PBE+D3(BJ) predicts that ZrHf3S8 (C2/m, #12) (uniaxially strained by +3% along [001], zero transverse strain) has a mean distance to the nearest neighbour of 2.546 Å, a shortest distance from Hf to its first shell of neighbours of 2.541 Å and a longest distance from Hf to its first shell of neighbours of 2.566 Å. PET-MAD-S 1.6 (machine-learned potential) predicts that PbHg2P2 (P-4m2, #115) (P = 3 GPa) has a volume of 23 Å³/atom. PET-OMat-S (machine-learned potential) gives AlCuAgCo (I-4m2, #119) (under biaxial strain of +1% in the (001) plane) a volume of 14 Å³/atom. r2SCAN+rVV10 gives WO3 (P4/nmm, #129) an energy relative to the P-421m structure of 8.53 meV/atom. Experiment gives Sn (I41/amd) at ambient pressure a volume of 27.05 Å³/atom (diffraction). LDA gives simple cubic Sn (P = 0.5 GPa) a volume of 27 Å³/atom. GGA-PBEsol gives Ni2CoFe (Fm-3m, #225) a density of states within about 0.2 eV of the Fermi level of 1.763 states/eV per atom, a mean Fermi velocity of 1.907 10⁵ m/s, a spin polarisation near the Fermi level of -81.89 % and a largest spin moment on one atom of 2.703 μB. GGA-PBE predicts that GaBSb2 (P3m1, #156) has a formation energy of 0.3 eV/atom. LDA predicts that a 2D sheet of Sn2ZrHfSe8 (both in-plane lattice constants changed by +1.5%) (remark: doubtful) has a density of states within about 0.2 eV of the Fermi level of 0.202 states/eV per atom.